B1WC run on SrBa3Ge2O6 in No. 164, (10-10) plane strained biaxially by +1% finished: calculated bandgap = 3.14 eV
HSE06 run on Al2WNb3B2 in No. 156 finished: calculated bandgap = 0.00 eV
r²SCAN run on CsMoTeO6 in P312 finished: calculated bandgap = 0.00 eV
RS-DDH run on PbZrMg2O6 in No. 146 finished: calculated bandgap = 4.36 eV
r²SCAN run on K4Na2SbBi in No. 187 finished: calculated bandgap = 0.57 eV
HSE06 run on lutetium orthotantalate (LuTaO4) in No. 88, external pressure of 20 GPa finished: calculated bandgap = 5.89 eV
HSE06@PBE run on InAlAs2 in P3m1 finished: calculated bandgap = 1.16 eV
r²SCAN run on RhCuF6 in C2/m, C2/m order with 100% unlike pairs (remark: doubtful: the gap is so narrow that the bands may be crossed or inverted) finished: calculated bandgap = 0.08 eV
optB88-vdW run on C10H11NTe in No. 2, external pressure of 1 GPa finished: calculated bandgap = 2.66 eV
r2SCAN0 run on Li5PS in No. 123 finished: calculated bandgap = 3.10 eV
r²SCAN run on Cd6S2Se3Te in No. 8, (001) plane strained biaxially by -0.8% finished: calculated bandgap = 0.79 eV
GW (G0W0@HSE06) run on MnGe2F6 in No. 2 finished: calculated bandgap = 6.57 eV
PBEsol run on GaAlBP3 in Cm finished: calculated bandgap = 0.71 eV
PBEsol run on strontium tin oxide (SrSnO3) in No. 74, (100) plane strained biaxially by -1% finished: calculated bandgap = 1.98 eV [lab value: unstrained SrSnO3 (Pnma): band gap 4.1 eV]
DD-RSH-CAM run on C2H6Hg2O6Te2 in No. 15, external pressure of 6 GPa finished: calculated bandgap = 3.55 eV
r²SCAN run on Cu4Fe3 in No. 146, (10-10) plane strained biaxially by +1.5% finished: calculated bandgap = 0.00 eV
AM05 run on GaPd6Ba2As in No. 166 finished: calculated bandgap = 0.00 eV
LDA run on Sn3Zr2Se10 in No. 12, -0.8% [010] uniaxial strain finished: calculated bandgap = 0.00 eV
PBEsol+SOC run on FeHf2N in No. 194 finished: calculated bandgap = 0.00 eV
HSE06 run on pyrochlore indium pyrosilicate, +3.6% [001]/[110] shear strain finished: calculated bandgap = 3.81 eV
HSE06 run on GaPtRuMn in No. 160 finished: calculated bandgap = 0.00 eV
HSE06 run on Ga4InP2As3 in No. 44 finished: calculated bandgap = 1.35 eV
optB88-vdW run on AuInAs2 in No. 12, (001) plane strained biaxially by +1.6% finished: calculated bandgap = 0.00 eV
HSE06 run on Ga7PAs4Sb2 in No. 160, with the lattice vectors of In7PAs4Sb2 finished: calculated bandgap = 0.00 eV